Calculated properties

Sc4TiO4Se4 (C2/m), (110) surface, 10.1 Å film / HSEsol / theoretical smallest direct gap 1.323 eV
monoclinic TaW₂S₄Se₂ (No. 8), 2D sheet, 2 layers / DFT-LDA / density of states within about 0.2 eV of the Fermi level 0.358 states/eV per atom
orthorhombic Ca₃RhCu (No. 59), (001) surface, 6.5 Å film / rVV10 (remark: doubtful) / density of states within about 0.2 eV of the Fermi level 0.335 states/eV per atom
orthorhombic Y₇Pd₂S₂ (No. 44), (010) surface, 14.9 Å film / hybrid DFT (HSE06) / theoretical band gap 0.0 eV
monoclinic MgSbSe₂I (No. 12), (010) surface, 6.1 Å film / DFT (PBEsol) / electron affinity 4.5 eV
trigonal BaIrPdO₆ (No. 149), (112̄0) surface, 5.2 Å film / DFT (PBEsol) (remark: doubtful) / largest spin moment on one atom 0.099 μB
RuNi3Si8 (Fmmm), neutral Si vacancy (site 1 of 2), 24-atom cell / hybrid DFT (HSE06) / density of states within about 0.4 eV of the Fermi level 0.225 states/eV per atom
CsCl-type PdCu / DFT (PBEsol) / volume 13 Å³/atom [experiment: volume 13.34 Å³/atom (diffraction)]
monoclinic NiAg₂Cu₃Ir (No. 8) / hybrid DFT (HSE06) / formation energy 0.3 eV/atom
In6Se7S (R-3m), middle pair / HSE06+D3(BJ) (remark: doubtful: it includes the strain energy of another functional's geometry) / interaction energy of the pair (negative for attraction) -0.008 eV
tetragonal Sr₂OPo (No. 129), (001) surface, 9.5 Å film / HISS / theoretical band gap 3.1 eV
hexagonal Ca₃SiO₅ (No. 186), F substitutional on O (site 3 of 3), 1 in 20 / WC / net spin moment of the cell 1 μB / largest spin moment on one atom 0.301 μB